DFT results

When NbMo2Si6 [C222, No. 21] (-1% equibiaxial strain in (001)) is calculated with rMS-RPBEl, the density of states within about 0.2 eV of the Fermi level is 0.279 states/eV per atom.

When NiSi2P3 [Imm2, No. 44] (+2% uniaxial strain parallel to [100]) is calculated with DFT (LDA), the density of states within about 0.2 eV of the Fermi level is 0.259 states/eV per atom, the energy relative to the unstrained cell is 3.247 meV/atom and the uniaxial stress, positive in tension is 2.593 GPa.

When VNi [P4/mmm, No. 123] is calculated with revTPSS, the density of states within about 0.2 eV of the Fermi level is 0.904 states/eV per atom and the mean Fermi velocity is 3.732 10⁵ m/s.

When MnPd2Pt [P4/mmm, No. 123] is calculated with r²SCAN+SOC, the density of states within about 0.2 eV of the Fermi level is 0.825 states/eV per atom, the largest spin moment on one atom is 4.097 μB and the largest orbital moment on one atom, in size is 0.016 μB.

When Ti5Ir4Al [P4/mmm] is calculated with r²SCAN+SOC, the density of states within about 0.2 eV of the Fermi level is 0.959 states/eV per atom.

When YZrCu [P4/nmm, No. 129] is calculated with DFT (LDA), the density of states within about 0.2 eV of the Fermi level is 0.812 states/eV per atom.

When Zr4LiZn3 [P4/mmm, No. 123] is calculated with r²SCAN+SOC, the density of states within about 0.2 eV of the Fermi level is 0.646 states/eV per atom.

When YScAu2Ga2 [P-3m1] is calculated with HSE03, the density of states within about 0.2 eV of the Fermi level is 0.306 states/eV per atom.

We ran DFT (r2SCAN) on Sc2ZrMg [Pmm2, No. 25] and found that its density of states within about 0.2 eV of the Fermi level is 1.345 states/eV per atom, its mean Fermi velocity is 1.965 10⁵ m/s, its Drude plasma energy (mean over directions) is 2.677 eV and its resistivity times mean free path, ρλ (mean over directions) is 15.44 10⁻¹⁶ Ω m².

We ran hybrid DFT (HSE06) on TiIrGe [P-6m2] (-1.5% uniaxial strain along [0001]) and found that its density of states within about 0.2 eV of the Fermi level is 0.453 states/eV per atom, its mean Fermi velocity is 6.159 10⁵ m/s, its energy relative to the unstrained cell is 3.036 meV/atom and its uniaxial stress, positive in tension is -5.326 GPa.

When Ba2CuO4 [I4/mmm, No. 139] is calculated with hybrid DFT (HSE06), the density of states within about 0.2 eV of the Fermi level is 0.121 states/eV per atom.

When NiAgIn4 [P4/mmm, No. 123] (at p = 1.5 GPa) is calculated with BLYP, the density of states within about 0.2 eV of the Fermi level is 0.431 states/eV per atom.

When LaNiGe2 [R-3m, No. 166] is calculated with DFT (r2SCAN), the density of states within about 0.2 eV of the Fermi level is 0.330 states/eV per atom, the mean Fermi velocity is 5.704 10⁵ m/s, the Drude plasma energy (mean over directions) is 3.997 eV, the Drude plasma energy (in the basal plane) is 4.047 eV, the Drude plasma energy (along c) is 3.894 eV and the resistivity times mean free path, ρλ (mean over directions) is 19.47 10⁻¹⁶ Ω m².

When SrSnN [P4/nmm, No. 129] is calculated with DFT (PBEsol), the density of states within about 0.2 eV of the Fermi level is 0.202 states/eV per atom, the shear modulus (Hill average) is 41.64 GPa, the Young's modulus (Hill average) is 103.6 GPa, the elastic constant C11 is 98.18 GPa, the elastic constant C12 is 49.29 GPa and the elastic constant C13 is 32.72 GPa.

We ran LDA+SOC on GaAl3N2As2 [P3m1] and found that its density of states within about 0.2 eV of the Fermi level is 0.078 states/eV per atom.

We ran HISS+SOC on Pd2GeSb [Pmc21, No. 26] (lattice parameters set to Rh2GeSb values) and found that its density of states within about 0.2 eV of the Fermi level is 0.334 states/eV per atom.

We ran vdW-DF3-opt1 on Ti3Ga5 [Pmmm, No. 47] and found that its density of states within about 0.2 eV of the Fermi level is 0.519 states/eV per atom.

When Fe3Ge [Pm-3m] (+0.8% biaxial strain in the (001) plane) is calculated with hybrid DFT (HSE06), the density of states within about 0.2 eV of the Fermi level is 0.325 states/eV per atom, the spin polarisation near the Fermi level is -24.63 %, the largest spin moment on one atom is 3.026 μB, the energy relative to the unstrained cell is 0.525 meV/atom and the mean in-plane stress, positive in tension is 0.949 GPa. Experimentally, unstrained Fe3Ge (Pm-3m) has an ordered moment of 2.2 μB (for Fe, magnetization and Mossbauer spectroscopy).

When Sn3Ge3Si2 [R3m, No. 160] is calculated with DFT (LDA), the density of states within about 0.2 eV of the Fermi level is 0.160 states/eV per atom.

We ran PBEsol+SOC on 3C-barium ruthenate (remark: doubtful) and found that its density of states within about 0.2 eV of the Fermi level is 0.708 states/eV per atom and its largest spin moment on one atom is 0.740 μB.

When Mg2Co3In [Cmmm, No. 65] (lattice parameters set to Mg2Rh3In values) is calculated with optB88-vdW, the density of states within about 0.2 eV of the Fermi level is 1.411 states/eV per atom, the spin polarisation near the Fermi level is -43.37 % and the largest spin moment on one atom is 0.372 μB.

When NbMo2Cu [P4/mmm, No. 123] is calculated with hybrid DFT (HSE06), the density of states within about 0.2 eV of the Fermi level is 0.587 states/eV per atom and the mean Fermi velocity is 6.095 10⁵ m/s.

When SrAg3Si2 [P6/mmm, No. 191] is calculated with optB88-vdW, the density of states within about 0.2 eV of the Fermi level is 0.495 states/eV per atom.

When TaAuCuZn [F-43m, No. 216] (lattice parameters set to HfAuCuZn values) is calculated with HSEsol, the density of states within about 0.2 eV of the Fermi level is 0.380 states/eV per atom and the mean Fermi velocity is 5.522 10⁵ m/s.

When TiIn [P4/mmm, No. 123] is calculated with DFT (LDA), the density of states within about 0.2 eV of the Fermi level is 0.809 states/eV per atom and the mean Fermi velocity is 3.611 10⁵ m/s.

We ran hybrid DFT (HSE06) on Ag2Cu5 [I4/mmm, No. 139] and found that its density of states within about 0.2 eV of the Fermi level is 0.233 states/eV per atom.

When Mg2PtAg [P4/mmm] is calculated with DFT (r2SCAN) (remark: doubtful), the density of states within about 0.2 eV of the Fermi level is 0.300 states/eV per atom.

When Hf3TaCN3 [P4/mmm, No. 123] is calculated with hybrid DFT (HSE06), the density of states within about 0.2 eV of the Fermi level is 0.281 states/eV per atom.

When HfTiAuCu [P4mm, No. 99] is calculated with DFT (r2SCAN), the density of states within about 0.2 eV of the Fermi level is 0.521 states/eV per atom, the mean Fermi velocity is 4.179 10⁵ m/s, the Drude plasma energy (mean over directions) is 4.247 eV, the Drude plasma energy (in the basal plane) is 4.585 eV, the Drude plasma energy (along c) is 3.473 eV and the resistivity times mean free path, ρλ (mean over directions) is 13.12 10⁻¹⁶ Ω m².

We ran DFT (r2SCAN) on RuPd2NiGe2 [P-4m2, No. 115] and found that its density of states within about 0.2 eV of the Fermi level is 0.729 states/eV per atom, its Drude plasma energy (mean over directions) is 3.811 eV, its Drude plasma energy (in the basal plane) is 4.082 eV, its Drude plasma energy (along c) is 3.200 eV, its resistivity times mean free path, ρλ (mean over directions) is 11.75 10⁻¹⁶ Ω m² and its resistivity times mean free path, ρλ (in the basal plane) is 10.33 10⁻¹⁶ Ω m².

When ZrPdCuSn [F-43m, No. 216] is calculated with TM, the density of states within about 0.2 eV of the Fermi level is 0.357 states/eV per atom and the mean Fermi velocity is 6.361 10⁵ m/s.

When NiFe2ZnN [P4/mmm, No. 123] is calculated with DFT (LDA), the density of states within about 0.2 eV of the Fermi level is 0.673 states/eV per atom, the spin polarisation near the Fermi level is -22.09 % and the largest spin moment on one atom is 1.989 μB.